Simulation summary

cubic Nb3Sb (Pm-3n, cubic), at 4 GPa by r²SCAN -> isotropic aggregate V_P 5.933 km/s, speed of sound (shear waves, polycrystal) 3.206 km/s, elastic Debye temperature θ_D 406.6 K; vs experiment: Nb3Sb (Pm-3n) at ambient pressure: Debye temperature 345 K (by calorimetry)